Calculations on ScIn3 (space group Pm-3m) (on the lattice of LaIn3) with CHGNet 0.3.0 (machine-learned potential) yield a modulus of rigidity (Hill average) of 2.65 GPa, a Young's modulus (Voigt–Reuss–Hill average) of 7.63 GPa, a C11 of 25.89 GPa, a C12 of 17.76 GPa, a C44 of 1.98 GPa and a Hill-averaged Poisson ratio of 0.438. Calculations on Hg5S3Se2 (space group I-4m2) with PET-OMat-S (machine-learned potential) yield a modulus of rigidity (Hill average) of 15.94 GPa, a Young's modulus (Voigt–Reuss–Hill average) of 42.78 GPa, a C11 of 72.37 GPa, a C12 of 23.25 GPa, a C13 of 39.74 GPa and a C33 of 56.65 GPa. Experimentally, InN (P63mc) has a C12 of 104 GPa (298 K). Experimentally, InN (P63mc) has a C11 of 225 GPa (film, grazing-incidence inelastic x-ray scattering), a C13 of 108 GPa (film, grazing-incidence inelastic x-ray scattering) and a C33 of 265 GPa (film, grazing-incidence inelastic x-ray scattering). With r²SCAN+D3(BJ), we obtain for InN a modulus of rigidity (Hill average) of 56.56 GPa, a Young's modulus (Voigt–Reuss–Hill average) of 149.9 GPa, a C11 of 225.7 GPa, a C12 of 113.2 GPa, a C13 of 93.81 GPa and a C33 of 230.9 GPa. With PET-OMat-S (machine-learned potential), we obtain for Al5Co2MnPtIr (space group Pm) a modulus of rigidity (Hill average) of 83.49 GPa, a Young's modulus (Voigt–Reuss–Hill average) of 215.9 GPa, a Hill-averaged Poisson ratio of 0.293, a longitudinal wave speed c_L in a polycrystal of 5.622 km/s, a polycrystalline shear wave velocity of 3.044 km/s and a Debye temperature derived from elastic moduli of 432.2 K. With MACE-MPA-0 (machine-learned potential), we obtain for Sc4Al3N7 (space group Immm) a modulus of rigidity (Hill average) of 139.1 GPa and a Young's modulus (Voigt–Reuss–Hill average) of 344.3 GPa. Calculations on ScInN2 (space group P4/mmm) with MACE-MPA-0 (machine-learned potential) yield a modulus of rigidity (Hill average) of 115.3 GPa, a Young's modulus (Voigt–Reuss–Hill average) of 285.3 GPa, a C11 of 362.8 GPa, a C12 of 75.83 GPa, a C13 of 110.7 GPa and a C33 of 306.7 GPa. With SevenNet-0 (machine-learned potential), we obtain for Ca2TiRuO6 (space group P4/mmm) a modulus of rigidity (Hill average) of 69.53 GPa, a Young's modulus (Voigt–Reuss–Hill average) of 184.4 GPa, a C11 of 264.1 GPa, a C12 of 141.1 GPa, a C13 of 126.8 GPa and a C33 of 276.2 GPa. Calculations on GaAlPSb (space group Pmm2) with PW91 yield a modulus of rigidity (Hill average) of 36.83 GPa and a Young's modulus (Voigt–Reuss–Hill average) of 92.11 GPa. With PET-OMat-S (machine-learned potential), we obtain for Cu5NiSn2 (space group Amm2) a modulus of rigidity (Hill average) of 41.94 GPa, a Young's modulus (Voigt–Reuss–Hill average) of 112.0 GPa, a Hill-averaged Poisson ratio of 0.336, a longitudinal wave speed c_L in a polycrystal of 4.338 km/s, a polycrystalline shear wave velocity of 2.157 km/s and a Debye temperature derived from elastic moduli of 298.1 K. Calculations on thortveitite-type Cd2As2O7 with PET-MAD-S 1.6 (machine-learned potential) yield a modulus of rigidity (Hill average) of 37.62 GPa, a Young's modulus (Voigt–Reuss–Hill average) of 100.7 GPa, a Hill-averaged Poisson ratio of 0.339, a longitudinal wave speed c_L in a polycrystal of 5.371 km/s, a polycrystalline shear wave velocity of 2.651 km/s and a Debye temperature derived from elastic moduli of 370.1 K. With LDA, we obtain for TlAlSb2 (space group P-4m2) (remark: doubtful) a modulus of rigidity (Hill average) of 18.85 GPa, a Young's modulus (Voigt–Reuss–Hill average) of 49.85 GPa, a C11 of 67.00 GPa, a C12 of 37.96 GPa, a C13 of 36.88 GPa and a C33 of 64.17 GPa. Calculations on ZnScAlO4 (space group Imma) (on the lattice of ZnGaAlO4) with r2SCAN yield a modulus of rigidity (Hill average) of 90.31 GPa, a Young's modulus (Voigt–Reuss–Hill average) of 241.6 GPa, a Hill-averaged Poisson ratio of 0.337, a longitudinal wave speed c_L in a polycrystal of 8.720 km/s and a polycrystalline shear wave velocity of 4.319 km/s. With SevenNet-0 (machine-learned potential), we obtain for GeSi7 (space group P-4m2) a modulus of rigidity (Hill average) of 44.70 GPa, a Young's modulus (Voigt–Reuss–Hill average) of 114.8 GPa, a C11 of 153.0 GPa, a C12 of 50.43 GPa, a C13 of 63.38 GPa and a C33 of 136.2 GPa. Calculations on BaHfS3 (space group P4mm) with PET-OMAD-S+D3(BJ) (machine-learned potential) yield a modulus of rigidity (Hill average) of 47.94 GPa, a Young's modulus (Voigt–Reuss–Hill average) of 120.8 GPa, a C11 of 185.3 GPa, a C12 of 32.66 GPa, a C13 of 32.92 GPa and a C33 of 185.3 GPa. With WC, we obtain for ZnPbS2 (space group R-3m) a modulus of rigidity (Hill average) of 32.65 GPa, a Young's modulus (Voigt–Reuss–Hill average) of 86.77 GPa, a C11 of 115.1 GPa, a C12 of 66.44 GPa, a C13 of 65.54 GPa and a C33 of 138.5 GPa. Calculations on Ba2PbHfO6 (space group P4/mmm) with PBE yield a modulus of rigidity (Hill average) of 77.27 GPa and a Young's modulus (Voigt–Reuss–Hill average) of 193.2 GPa. Calculations on K2SrC2O6 (space group R-3m) with LDA+U yield a modulus of rigidity (Hill average) of 21.73 GPa, a Young's modulus (Voigt–Reuss–Hill average) of 58.08 GPa, a C11 of 118.0 GPa, a C12 of 47.19 GPa and a C13 of 40.36 GPa. Calculations on Ta3VO8 (space group Cmmm) with PET-OMat-S (machine-learned potential) yield a modulus of rigidity (Hill average) of 82.26 GPa, a Young's modulus (Voigt–Reuss–Hill average) of 214.5 GPa, a Hill-averaged Poisson ratio of 0.304, a longitudinal wave speed c_L in a polycrystal of 5.917 km/s, a polycrystalline shear wave velocity of 3.142 km/s and a Debye temperature derived from elastic moduli of 456.8 K. Calculations on Ta2CO (space group P-6m2) with SevenNet-0 (machine-learned potential) yield a modulus of rigidity (Hill average) of 53.11 GPa, a Young's modulus (Voigt–Reuss–Hill average) of 148.1 GPa, a C11 of 288.8 GPa, a C12 of 139.4 GPa, a C13 of 256.4 GPa and a C33 of 490.8 GPa. Calculations on GePb2C2Sn (space group P3m1) with PET-MAD-S 1.6 (machine-learned potential) yield a modulus of rigidity (Hill average) of 14.90 GPa, a Young's modulus (Voigt–Reuss–Hill average) of 41.55 GPa, a C11 of 127.0 GPa, a C12 of 48.32 GPa, a C13 of 45.05 GPa and a C33 of 77.44 GPa. Calculations on vacancy-ordered double perovskite Cs2PdI6 with PET-OMat-S (machine-learned potential) yield a modulus of rigidity (Hill average) of 4.33 GPa, a Young's modulus (Voigt–Reuss–Hill average) of 10.86 GPa, a C11 of 11.34 GPa, a C12 of 5.41 GPa, a C44 of 5.57 GPa and a Hill-averaged Poisson ratio of 0.255. Calculations on Ge2PbC3 (space group P3m1) with MACE-MPA-0 (machine-learned potential) (remark: doubtful: it relaxed to a cell whose proportions differ from the given one's by over 8%) yield a modulus of rigidity (Hill average) of 40.90 GPa, a Young's modulus (Voigt–Reuss–Hill average) of 104.8 GPa, a C11 of 192.6 GPa, a C12 of 73.35 GPa, a C13 of 35.17 GPa and a C33 of 98.26 GPa. Calculations on NbPt2Si3 (space group Pmc21) with PET-OMAD-S (machine-learned potential) yield a modulus of rigidity (Hill average) of 88.39 GPa, a Young's modulus (Voigt–Reuss–Hill average) of 228.2 GPa, a Hill-averaged Poisson ratio of 0.291, a longitudinal wave speed c_L in a polycrystal of 5.361 km/s, a polycrystalline shear wave velocity of 2.911 km/s and a Debye temperature derived from elastic moduli of 391.6 K. With MACE-MPA-0 (machine-learned potential), we obtain for Cs4InVP4 (space group I222) a modulus of rigidity (Hill average) of 6.76 GPa, a Young's modulus (Voigt–Reuss–Hill average) of 18.43 GPa, a Hill-averaged Poisson ratio of 0.363, a longitudinal wave speed c_L in a polycrystal of 2.848 km/s, a polycrystalline shear wave velocity of 1.320 km/s and a Debye temperature derived from elastic moduli of 135.1 K. Calculations on TiWCo4 (space group F-43m) with MACE-MPA-0 (machine-learned potential) yield a modulus of rigidity (Hill average) of 80.85 GPa, a Young's modulus (Voigt–Reuss–Hill average) of 214.8 GPa, a C11 of 299.8 GPa, a C12 of 162.9 GPa, a C44 of 90.37 GPa and a Hill-averaged Poisson ratio of 0.328. Calculations on Cu2InAlO4 (space group P-3m1) with MACE-MPA-0 (machine-learned potential) yield a modulus of rigidity (Hill average) of 42.74 GPa, a Young's modulus (Voigt–Reuss–Hill average) of 115.6 GPa, a C11 of 172.8 GPa, a C12 of 81.50 GPa, a C13 of 87.94 GPa and a C33 of 378.5 GPa. With PET-OMat-S (machine-learned potential), we obtain for TiAgGe (space group I4/mmm) a modulus of rigidity (Hill average) of 44.77 GPa, a Young's modulus (Voigt–Reuss–Hill average) of 118.1 GPa, a C11 of 155.3 GPa, a C12 of 113.7 GPa, a C13 of 68.34 GPa and a C33 of 170.1 GPa. As measured, Al (Fm-3m) has a shear modulus of 27 GPa (291 K) and a Young's modulus of 70 GPa (bulk). With EAM (force field), we obtain for dhcp Al a modulus of rigidity (Hill average) of 22.83 GPa, a Young's modulus (Voigt–Reuss–Hill average) of 62.13 GPa, a C11 of 126.1 GPa, a C12 of 67.80 GPa, a C13 of 52.65 GPa and a C33 of 88.45 GPa. Calculations on zincblende AlP (space group F-43m) with PBE yield a modulus of rigidity (Hill average) of 48.70 GPa, a Young's modulus (Voigt–Reuss–Hill average) of 121.8 GPa, a C11 of 126.1 GPa, a C12 of 59.03 GPa and a C44 of 62.53 GPa. Calculations on wurtzite SiGe (space group P63mc) with GFN1-xTB (tight binding) yield a modulus of rigidity (Hill average) of 37.59 GPa, a Young's modulus (Voigt–Reuss–Hill average) of 96.75 GPa and a structural energy difference relative to the R-3m form of 31.98 meV per atom. With MACE-MPA-0 (machine-learned potential), we obtain for V2Fe3CoGa2 (space group R3m) a modulus of rigidity (Hill average) of 92.83 GPa, a Young's modulus (Voigt–Reuss–Hill average) of 240.6 GPa, a C11 of 355.9 GPa, a C12 of 133.3 GPa, a C13 of 99.98 GPa and a C33 of 388.1 GPa. In the lab, GaSb (F-43m) at ambient pressure shows a shear modulus of 34 GPa (polycrystal, 298 K) and a Young's modulus of 85 GPa (polycrystal, 298 K). In the lab, GaSb (cubic, F-43m) at ambient pressure shows a C12 of 40.33 GPa (single crystal, 298 K). In the lab, GaSb (zinc blende, F-43m) at ambient pressure shows a C11 of 88.38 GPa (300 K). In the lab, GaSb (zincblende, F-43m) at ambient pressure shows a C44 of 43.25 GPa (single crystal, 298 K). With PBE, we obtain for GaSb (at 4 GPa) a modulus of rigidity (Hill average) of 31.65 GPa, a Young's modulus (Voigt–Reuss–Hill average) of 81.44 GPa, a C11 of 92.37 GPa, a C12 of 49.25 GPa and a C44 of 40.94 GPa.